Calculated properties

Y8Si3Te4Se (space group R-3m), neutral carbon interstitial (C_i), 32-atom supercell
functional: r²SCAN
maximum displacement of a host atom from its unrelaxed position: 0.288 Å

HfPtAl(10-10) surface (space group P-62m), film thickness 18.4 Å
functional: vdW-DF2
density of states within about 0.2 eV of the Fermi energy: 0.508 states/eV per atom

Pd5Al3 (space group Pbam), gold-for-palladium substitution (Au_Pd) (next to 5 Al and 7 Pd), 1 out of 20
functional: HSE06
substitution energy E_sub: 1.0 eV

ZrTi2N4 (space group Cmcm), selenium-for-nitrogen substitution (Se_N) (next to 2 Ti and 2 Zr), 1 out of 24
functional: r²SCAN
a-axis length: 2.985 Å
length of lattice vector b: 9.847 Å
length of lattice vector c: 10.26 Å
avg. dopant–NN distance (4 neighbors): 2.458 Å
change in average atomic volume: 3.766 %

CsO3Br(11-20) surface (space group R3m), film thickness 6.4 Å
functional: HISS+SOC
valence band maximum below the vacuum level: 7.9 eV

MgRu2Ge2 (space group I4/mmm), manganese-for-ruthenium substitution (Mn_Ru), 1 out of 10
functional: HISS
density of states within about 0.4 eV of the Fermi energy: 0.292 states/eV per atom
spin polarization ratio near the Fermi energy: -0.12 %
net magnetic moment of the simulation cell (spin only): 3.75 μB
highest spin moment of any atom: 4.109 μB

LaPdAgSn2 (space group P4/nmm), neutral tin vacancy (V_Sn) (4-fold site), 30-site supercell, all Δμ = 0 relative to the elemental phases
functional: HSE06
remark: doubtful: it includes the strain energy of another functional's geometry
ΔEf: 1.9 eV

Mg6AgAl(100) surface (space group I4/mmm), film thickness 6.7 Å
functional: SG4
remark: doubtful: it includes the strain energy of another functional's geometry
surface energy: 0.9 J/m2

CsLuTe2(11-20) surface (space group R-3m), film thickness 4.4 Å
functional: HSE06
surface energy: 0.2 J/m2

YInGa2Al2N6 (space group C2)
functional: PBEsol
direction-averaged optical dielectric constant: 6.245
mean long-wavelength refractive index: 2.499

Mg2Zn3S4Se(010) surface (space group Cm), film thickness 7.8 Å
functional: HISS+SOC
computed E_gap: 4.2 eV

Fe3Sn (space group Pm-3m)
functional: PBEsol+SOC
density of states within about 0.2 eV of the Fermi energy: 0.941 states/eV per atom
highest spin moment of any atom: 2.229 μB
largest absolute orbital contribution to an atom's magnetic moment: 0.074 μB
measured: Fe3Sn (P63/mmc): ordered moment = 2.27 μB (single crystal, for Fe, 2 K, SQUID saturation magnetisation per Fe)

Sc2TiO5 (space group Cmc2_1), calcium-for-scandium substitution (Ca_Sc) (site 1 of 2), 1 out of 12
functional: PBEsol
net magnetic moment of the simulation cell (spin only): 1 μB
highest spin moment of any atom: 0.438 μB

AgBO2 (silver metaborate) (space group C2/c)
functional: PBEsol+D3(BJ)
remark: doubtful: it includes the strain energy of another functional's geometry
E_f: -1.5 eV/atom

RbSn2Cl5 (space group Fmmm)
functional: r²SCAN
a-axis length: 11.44 Å
length of lattice vector b: 11.44 Å
length of lattice vector c: 14.37 Å

Zr12Si4O31F (space group Cm)
functional: r²SCAN
a-axis length: 22.01 Å
length of lattice vector b: 7.092 Å
length of lattice vector c: 6.993 Å

NbRu3 (space group P63/mmc), (0001) surface, 4.3 Å film
functional: HSEsol
work function Φ: 4.6 eV

Au2AgZn (space group P4/mmm)
functional: r²SCAN+D3(BJ)
volume: 16 Å3/atom

Ga2Al(001) surface (space group P4/mmm), film thickness 12.2 Å
functional: PBEsol+SOC
remark: doubtful
density of states within about 0.2 eV of the Fermi energy: 0.338 states/eV per atom

Ti2CrRh (space group P4/mmm), (110) surface, 6.4 Å film
functional: PBEsol
work function Φ: 4.5 eV

Mg4Ag3In (space group P4/mmm), thallium-for-indium substitution (Tl_In), 1 out of 4
functional: PBEsol
substitution energy E_sub: 0.1 eV

CaLaS2(110) surface (space group P4/mmm), film thickness 8.6 Å
functional: optB88-vdW
remark: doubtful
work function Φ: 2.3 eV

Hf5Nb3CN7 (space group Pm)
functional: HSE06
density of states within about 0.4 eV of the Fermi energy: 0.319 states/eV per atom

SrLa3Rh8 (space group R3m), neutral La vacancy (next to 4 La and 12 Rh), 36-atom cell
functional: HSE06
density of states within about 0.4 eV of the Fermi energy: 0.536 states/eV per atom

HgZnS2 (space group Pna21), (010) surface, 7.9 Å film
functional: EV93
conduction band minimum below the vacuum level: 3.7 eV

MgAu5As (space group P4/mmm), zinc-for-gold substitution (Zn_Au) (10-fold site), 1 out of 20
functional: HSE06
remark: doubtful: it includes the strain energy of another functional's geometry
substitution energy E_sub: -0.2 eV

HfZrCN (space group P3m1), neutral N vacancy (next to 6 Zr), 32-atom cell
functional: OFR2
density of states within about 0.4 eV of the Fermi energy: 0.271 states/eV per atom

RhPd2In4 (space group I4/mmm), neutral antisite rhodium on the indium sublattice (Rh_In), 28-atom supercell
functional: HSE06
density of states within about 0.4 eV of the Fermi energy: 0.348 states/eV per atom

CoNi2Cu2Al5 (space group P4mm)
functional: PBEsol
volume: 12 Å3/atom

BN (boron nitride) (space group F-43m)
functional: HSEsol
computed width of the largest electronic gap close to EF: 5.698 eV
computed highest occupied to lowest unoccupied eigenvalue gap: 5.698 eV
measured: band gap = 6.1 eV (zinc blende, indirect)

GaGe2Bi(110) surface (space group I-42d), film thickness 10.6 Å
functional: HSE06
remark: doubtful: it includes the strain energy of another functional's geometry
surface energy: 0.7 J/m2

Ir4Rh4Ni (space group I4/mmm), (100) surface, 8.0 Å film
functional: HSE06
computed E_gap: 0.0 eV